NbSiGeC (#160); PET-OMAD-S (machine-learned potential); mean atomic volume: 16.7 A^3/atom
WZr5N6 (#12); MACE-MPA-0 (machine-learned potential); formation energy from the elements: -1.46 eV per atom
Ni3Ru7 (#38), (100) in-plane biaxial strain of +0.8%; DFT (PBE); electronic density of states near the Fermi level (within about 0.2 eV): 1.199 states/eV per atom; energy difference ΔE with respect to the unstrained lattice: 2.677 meV atom⁻¹; avg. in-plane stress (+ = tension): 4.244 GPa
TiO2 (#137); DFT-LDA; mean atomic volume: 9.4 A^3/atom; vs experimental value: TiO2 (P42/mnm): volume 10.38 Å³/atom (diffraction)
O3-CrKS2; DFT (PBE); mean atomic volume: 20.6 A^3/atom; vs experimental value: volume 19.99 Å³/atom (diffraction)
NaSi (#15), (001) in-plane biaxial strain of +2.4%; DFT (PBEsol); theoretical direct gap E_g,dir: 1.139 eV
BiSbSe3 (#160); r2SCAN+rVV10; effective mass of electrons: 0.14 m_e
CrMgBa2O6 (#123); r2SCAN meta-GGA; electronic density of states near the Fermi level (within about 0.2 eV): 0.354 states/eV per atom
TiZrPb2O6 (#107), (001) in-plane biaxial strain of -2.4%, no out-of-plane cell relaxation; DFT (PBEsol) (remark: doubtful); effective mass of electrons: 0.77 m_e
cubic HfPbO3; SevenNet-l3i5 (machine-learned potential); formation energy from the elements: -2.55 eV per atom
Nowotny–Juza ZnLiP; r2SCAN+D3(BJ); incompressibility: 73 GPa
In2TeS (#166); PET-OMAD-S (machine-learned potential); elastic tensor component C44: 20.86 GPa; VRH Poisson's ratio: 0.350; longitudinal sound speed in the polycrystalline material: 3.446 km s⁻¹; transverse sound velocity v_t of the polycrystalline aggregate: 1.657 km s⁻¹; θ_D from elastic constants: 188.7 K